Computed values

- double perovskite TaYSr2O6, on the r2SCAN+D4 structure: DFT-r2SCAN high-frequency dielectric constant 4.04
- CuBaB2O5 (C2): DFT-PBEsol ΔEf -2.23 eV per atom
- strontium hexaferrite (Fe12SrO19): r²SCAN+D4 cell length a 5.848 angstrom, unit-cell parameter c 22.918 angstrom [observed: a = 5.89, c = 23.04 Å (M-type hexagonal ferrite, 298 K)]
- haydeeite (Cu3MgO6H6Cl2): SCAN ΔEf -1.24 eV per atom
- Sr(N3)2 (Fddd): revPBE+D3 high-frequency dielectric constant 2.89
- Ag4V2O7 (Pbca): PBE+U (remark: it relaxed far from the starting structure) calculated bandgap energy 1.17 eV
- tetragonal MoSrO4: BEEF-vdW mean atomic volume 15.5 Å³ per atom [observed: volume 14.59 Å³/atom (diffraction)]
- α-Sn: HSEsol cell length a 6.486 angstrom [observed: a = 6.489 Å (gray, 298 K)]
- delafossite CrCuO2: PBE+D3 (remark: the highest of several in any direction) Γ-point LO phonon wavenumber 718 1/cm
- seligmannite (CuPbAsS3): BLYP cell length a 7.836 angstrom, b-axis length 8.655 angstrom, unit-cell parameter c 9.537 angstrom [observed: a = 7.634 Å (X-ray back-reflection, on the paper's own axes)]
- filled skutterudite Os4CeP12: DFT-PBEsol magnetic moment per atom 0.00 μB per atom
- NaCl-type TmTe, 4f electrons in the valence: DFT-PBE cell length a 6.289 angstrom [observed: a = 6.338 Å (diffraction)]
- zinc-blende GaAs (F-43m): vdW-DF-cx speed of sound for longitudinal waves 4.85 km/s, shear sound velocity 2.84 km/s, θD 328 K [observed: longitudinal speed of sound 5.24 km/s, transverse speed of sound 3.35 km/s (300 K), Debye temperature 344 K (zincblende, 300 K)]
- 1T-TiSe2: BLYP (remark: it relaxed far from the starting structure; the same as without the splitting, since it is a metal in BLYP) highest zone-center phonon frequency with LO-TO splitting 267 1/cm
- Tl2Te3 (Cc): r²SCAN0 calculated lowest direct bandgap 2.08 eV [observed: Tl2Te3 (C2/c): band gap 0.68 eV]
- B2 CoHf (Pm-3m): vdW-DF3-opt2 cell length a 3.121 angstrom [observed: a = 3.164 Å (CsCl type)]
- calcite-type FeBO3: RPBE highest zone-center phonon frequency with LO-TO splitting 1235 1/cm
- NdTe2 (P4/nmm): LAK ΔEf -1.30 eV per atom
- InGdBa2Se5 (Cmc2_1): rev-vdW-DF2 cell length a 4.298 angstrom, b-axis length 18.835 angstrom, unit-cell parameter c 13.280 angstrom [observed: a = 4.269, b = 18.79, c = 13.269 Å (153 K, diffraction, on the paper's own axes)]
- YbNaS2 (R-3m): optB88-vdW ΔEf -1.73 eV per atom
- MnSiO3 (P2_1/c): r²SCAN0 bulk modulus B0 86 GPa [observed: bulk modulus 102 GPa (clinopyroxene P21/c)]
- CaI2 (P-3m1): revPBE+D3 mean atomic volume 38.6 Å³ per atom
- SnF4 (I4/mmm): HSE06, corrected for spin-orbit coupling calculated bandgap energy 5.75 eV
- h-InYO3: revPBE+D3 mean atomic volume 14.2 Å³ per atom [observed: volume 13.86 Å³/atom (diffraction)]
- spinel Co2ZnO4: DFT-PBE (remark: the highest polar mode's) frequency of the q = 0 transverse optical mode 611 1/cm
- BiAgP2S6 (P-1): LAK cell length a 6.578 angstrom, b-axis length 7.404 angstrom, unit-cell parameter c 9.832 angstrom, angle between the b and c axes 92.51 degrees, interaxial angle β 90.79 degrees, unit cell angle ∠(a, b) 94.71 degrees [observed: a = 6.383, b = 7.144, c = 9.537 Å (single crystal, 298 K, single-crystal X-ray diffraction, on the paper's own axes)]
- zircon-type VLuO4 (I4_1/amd): SCAN cell length a 7.006 angstrom, unit-cell parameter c 6.192 angstrom [observed: a = 7.024, c = 6.229 Å (single crystal, 296 K, single-crystal XRD)]
- Cd12Ge17B8O58 (P-4), on the r2SCAN structure: HISS calculated lowest direct bandgap 5.03 eV
- MnBaF4 (Cmc2_1): HSE06+D3, Reuss's bound, as under hydrostatic pressure bulk modulus B0 54 GPa
- PtSe2 (P-3m1): DFT-PBE (remark: it relaxed far from the starting structure) mean atomic volume 26.5 Å³ per atom [observed: volume 20.18 Å³/atom (diffraction)]
- BaNd2CuO5 (P4/mbm): HSE06+D3 cell length a 6.634 angstrom, unit-cell parameter c 5.766 angstrom [observed: a = 6.695, c = 5.819 Å (diffraction)]
- BaTi4O9 (Pmmn): r²SCAN+rVV10 cohesive energy E_coh 6.82 eV per atom